Computed values

According to PET-OMAD-S (machine-learned potential), niobium(II) oxide (NbO) [No. 221] has a K0 of 236 GPa.

At the PBEsol level, AgCuSn3 [P3m1] shows an electronic density of states near the Fermi level (within about 0.2 eV) of 0.408 states/eV per atom, a Drude plasma energy ħω_p averaged over directions of 7.997 eV, a free-carrier plasma energy in the ab plane of 7.662 eV, a c-axis Drude plasma frequency of 8.629 eV, a direction-averaged ρλ of 9.070 10⁻¹⁶ Ω m² and an in-plane ρ0 × λ (⊥ c) of 9.753 10⁻¹⁶ Ω m².

At the GFN1-xTB (tight binding) level, In3P2As [No. 119] shows a volume per atom of 27 Å³ per atom.

According to SCAN, GaYScN3 [No. 156] has a directional harmonic mean hole mass ⟨1/mh*⟩⁻¹ of 0.665 m0.

At the r²SCAN level, CsCl-type RuHf shows an intrinsic resistivity at 300 K of 6 micro-ohm cm.

At the r²SCAN level, rutile-type ruthenia (+0.5% uniaxial strain along [001]) shows an out-of-plane (c-axis) ρλ product of 16.01 10⁻¹⁶ Ω m², an energy relative to the unstrained structure of 0.336 meV per atom and an axial stress under uniaxial loading (tensile positive) of 2.192 GPa.

At the revPBE+D3(BJ)+SOC level, trilithium phosphide (Li3P) [No. 225] shows a calculated min. direct gap of 3.684 eV.

At the PBEsol level, gallium monophosphide (GaP) shows a mass density of 4.165 g/cm3, a mean distance to the closest neighbouring atom of 2.354 angstrom, a lattice constant a of 5.435 angstrom and an average distance from the P site to its 4 nearest neighbors of 2.354 angstrom. In experiments on it, the density is 4.129 g/cm³ (300 K) and a = 5.451 Å (cubic, 300 K).

According to r²SCAN, NiAs-type SnCu [P63/mmc] (+1.2% biaxial strain in the (0001) plane) has a calculated E_gap of 0.0 eV.

At the PET-OMAD-S (machine-learned potential) level, In2AlAs3 [I-4m2] shows an elastic stiffness constant C44 of 36.68 GPa, a ν (Hill average) of 0.294, an empirical Vickers hardness estimate of 4.142 GPa, a longitudinal sound speed in the polycrystalline material of 4.314 km s⁻¹, a vt (polycrystal) of 2.328 km s⁻¹ and a θD from elastic constants of 260.1 K.

According to PBEsol, rock-salt caesium fluoride [No. 225] (at 6 GPa) has a volume per atom of 23 Å³ per atom. In experiments on CsF (Fm-3m) at ambient pressure, the volume is 27.11 Å³/atom (diffraction).

At the PBEsol level, cubic trirubidium antimonide (remark: without LO-TO splitting) shows a highest optical phonon frequency at Γ of 82 cm-1.

According to LDA, c-boron monoarsenide has an effective mass of electrons of 0.29 m0.

According to PBE, LuNi2B2C [I4/mmm] has an electronic density of states near the Fermi level (within about 0.2 eV) of 0.503 states/eV per atom.

At the PBEsol level, ZrTiSi4 [F222] shows an e-ph coupling constant of 0.324 and a conduction-electron mean free path at 300 K of 10.77 nm.

At the PBE level, tin(IV) oxide (SnO2) [No. 122] (remark: doubtful: it includes the strain energy of another functional's geometry) shows a formation energy of -1.2 eV per atom. Experimentally, SnO2 (tetragonal, P42/mnm) has a formation enthalpy of -580.7 kJ/mol (298 K).

According to PBEsol, 2H-AgCoO2 [P63/mmc] has a volume per atom of 11 Å³ per atom.

According to PBE, ZnHgSe2 [No. 156] has a volume per atom of 27 Å³ per atom.

At the HSE06 level, inverse perovskite Sr3NSb (+1.6% biaxial strain in the (111) plane) shows a calculated min. direct gap of 0.932 eV. As measured, Sr3NSb (Pm-3m) has an optical gap of 1.15 eV (at an unstated temperature, by diffuse reflectance, on a powder).

At the HSE06@PBE level, spinel Al2HgS4 shows a calculated E_gap of 2.5 eV.

At the PBE level, Zn3CdO4 [No. 215] (on the lattice of MgZn3O4) shows a directional harmonic mean hole mass ⟨1/mh*⟩⁻¹ of 0.240 m0.

At the PBEsol level, CsCl-type CdLa [No. 221] (at 1 GPa) shows a volume per atom of 28 Å³ per atom. In experiments on CdLa (Pm-3m) at ambient pressure, the volume is 29.66 Å³/atom (diffraction).

According to r²SCAN, Al2InPAs2 [No. 119] (-0.75% biaxial strain in the (001) plane) has an effective mass of electrons of 0.34 m0.

According to PET-MAD-S 1.6+D3(BJ) (machine-learned potential), TiSiC2 [No. 160] (+2% biaxial strain in the (0001) plane) has a lowest zone-center optical phonon frequency (negative if imaginary) of 206.4 cm-1, a mean κ_lat (T = 300 K) of 125.3 W m⁻¹ K⁻¹, a 300 K lattice thermal conductivity (LTC) transverse to the c axis of 138.0 W m⁻¹ K⁻¹, a c-axis lattice thermal conductivity at 300 K of 99.95 W m⁻¹ K⁻¹ and an average lattice thermal conductivity of the isotopically pure crystal at 300 K of 140.7 W m⁻¹ K⁻¹.

According to PET-MAD-S 1.6 (machine-learned potential), YGaN2 [P-4m2] has a lowest zone-center optical phonon frequency (negative if imaginary) of 176.7 cm-1.

According to PBEsol, NaCl-type scandium monophosphide has a lattice constant a of 5.250 angstrom, a mass density of 3.486 g/cm3, a mean distance to the closest neighbouring atom of 2.625 angstrom, a smallest first-neighbour distance of phosphorus of 2.625 angstrom and a maximum first-shell bond length around phosphorus of 2.625 angstrom. Measurements on it find a = 5.312 Å (NaCl type) and a density of 3.28 g/cm³ (X-ray).

At the SevenNet-l3i5 (machine-learned potential) level, Co6NbTi [No. 187] shows a formation energy of -0.2 eV per atom.

At the PBEsol level, CrV3 [No. 225] shows a mass density of 6.860 g/cm3, a mean distance to the closest neighbouring atom of 2.525 angstrom, a lattice constant a of 5.832 angstrom, an avg. distance from V to its 8 NNs of 2.525 angstrom and an avg. distance from Cr to its 8 NNs of 2.525 angstrom.

According to PBEsol, A15 V3Sb has a volume per atom of 14 Å³ per atom. Experimentally, it has a volume of 15.07 Å³/atom (diffraction).

According to WC, zinc-blende AlAs [F-43m] has an effective mass of electrons of 0.31 m0. In the lab, it shows an electron mass of 0.71 m_e (low temperature).

At the PBEsol level, ZrBeSi [No. 194] (remark: without LO-TO splitting) shows a highest optical phonon frequency at Γ of 674 cm-1.

At the r²SCAN level, SiSn [No. 187] (+2.25% biaxial strain in the (0001) plane) (remark: doubtful: the gap is so narrow that the bands may be crossed or inverted) shows a calculated min. direct gap of 0.099 eV.